| Crystal | Space group | Method | Remark | Result | lab value |
|---|---|---|---|---|---|
| C14H9CuNO5 | P21 | r2SCAN+rVV10 | - | nitrogen 2p occupation number per atom 2.8; centre of gravity of the occupied N 2p states with respect to the top of the valence band -5.87 eV; hydrogen 1s occupation number per atom 0.7; centre of gravity of the occupied H 1s states with respect to the top of the valence band -6.06 eV; copper 3d occupation number per atom 9.2; centre of gravity of the occupied Cu 3d states with respect to the top of the valence band -1.86 eV | - |
| Fe5Sb4 | Imm2 | r2SCAN | - | enthalpy of formation 0.11 eV per atom | - |
| U2W2C3 | C2/m | r2SCAN | - | largest spin magnetic moment in an atom-centered sphere 1.45 μB | - |
| Rb3LaU2Se6 | C2/m | r2SCAN+rVV10 | - | average electron effective mass 0.41 m₀ | - |
| TaNbGa2 | Pmc21 | r2SCAN | - | resistivity × MFP, worst axis 45.3 ×10⁻¹⁶ Ω m² | - |
| Y5Si2B8 | P4/mbm | r2SCAN | metallic, and in good metals electrons carry most of the heat | bulk modulus divided by modulus of rigidity 1.22; longitudinal sound velocity 7.67 km s⁻¹; S-wave velocity VS 4.80 km s⁻¹; Debye velocity 5.29 km s⁻¹; characteristic Debye temperature Θ 651 K; minimum lattice thermal conductivity κ_min 1.6 W/(m·K) | - |
| Ca2PtSn3 | Fmmm | r2SCAN | - | mean atomic volume 27.0 Å^3/atom | - |
| LiScTeS4 | Imma | r2SCAN | - | scandium 3d occupation number per atom 1.6; tellurium 5s occupation number per atom 2.0; centre of gravity of the occupied Te 5s states with respect to the top of the valence band -11.37 eV; tellurium 5p occupation number per atom 2.9; sulfur 3p occupation number per atom 4.8; centre of gravity of the occupied S 3p states with respect to the top of the valence band -2.63 eV | - |
| Hf2Zr3Zn | P4/mmm | r2SCAN | - | mean atomic volume 21.5 Å^3/atom | - |
| Zr4AuGa3 | Pmm2 | r2SCAN | - | resistivity × MFP, worst axis 42.8 ×10⁻¹⁶ Ω m² | - |
| europium orthoarsenate | I41/amd | r2SCAN | - | Vzz(As) -3.61 ×10²¹ V/m²; EFG asymmetry (As) 0.13; modulus of the arsenic nuclear quadrupole coupling e²Qq/h 27.2 MHz; position of the highest-frequency peak in the arsenic NQR spectrum 13.6 MHz; Vzz(O) 12.8 ×10²¹ V/m²; EFG asymmetry (O) 0.08 | - |
| Ca2MnV2O8·2H2O | P-1 | r2SCAN+U | - | mean atomic volume 10.9 Å^3/atom | - |
| PdC10N2H8Br2Cl2 | P-1 | r2SCAN+rVV10 | - | average electron effective mass 20.00 m₀ | - |
| Ti3P2S8 | P-3m1 | r2SCAN+rVV10 | - | m(Ti) 0.55 μB | - |
| Sr3LuFeO6 | R-3c | HSE06 | - | calculated E_gap 3.42 eV | - |
| Sc2AgAl9 | P4/mmm | r2SCAN | - | scandium 3d occupation number per atom 2.2; occupied Sc 3d band center relative to the Fermi level -2.19 eV; silver 4d occupation number per atom 9.7; occupied Ag 4d band center relative to the Fermi level -6.30 eV; aluminum 3p occupation number per atom 2.2; occupied Al 3p band center relative to the Fermi level -4.03 eV | - |
| Ca2TiSiO6 | Fm-3m | r2SCAN | - | bulk modulus B 218 GPa | bulk modulus = 188 GPa (ultrasonic interferometry) |
| Ag4Al | P213 | r2SCAN | - | R at λ = 450 nm 72 %; R at λ = 550 nm 71 %; R at λ = 633 nm 70 %; R at λ = 650 nm 71 % | - |
| LaPtCuSn2 | P4/nmm | r2SCAN | - | density of states at the Fermi level 0.39 per eV per atom | - |
| MoRh2Zn | P4/mmm | r2SCAN | - | Vzz(Mo) 1.43 ×10²¹ V/m²; EFG asymmetry (Mo) 0.00; modulus of the molybdenum nuclear quadrupole coupling e²Qq/h 0.762 MHz; position of the highest-frequency peak in the molybdenum NQR spectrum 0.229 MHz; Vzz(Rh) 4.29 ×10²¹ V/m²; EFG asymmetry (Rh) 0.00 | - |
| Pt3CuZn | C2/c | r2SCAN | - | absorptive part of the interband relative permittivity at 3 eV 12; absorptive part of the interband relative permittivity at 5 eV 5.7 | - |
| CdSbO2I | P21/m | r2SCAN | - | Vzz(Cd) -7.65 ×10²¹ V/m²; EFG asymmetry (Cd) 0.62; Vzz(Sb) -30.0 ×10²¹ V/m²; EFG asymmetry (Sb) 0.47; modulus of the antimony nuclear quadrupole coupling e²Qq/h 393 MHz; position of the highest-frequency peak in the antimony NQR spectrum 113 MHz | - |
| Pt5Cu | C2/m | r2SCAN | - | calculated Eg^SOC 0.00 eV | - |
| MgCu4Zn2 | I4/mmm | r2SCAN | - | unscreened free-carrier plasma energy ħω_p 7.09 eV; minimum unscreened plasma energy over polarizations 6.92 eV; lowest plasmon energy 12.04 eV; Q_LSP (−ε′/ε″) at 633 nm 1.4; solar absorptivity of the opaque material 21 %; luminous transmittance T_lum for a 10 nm thin film 27 % | - |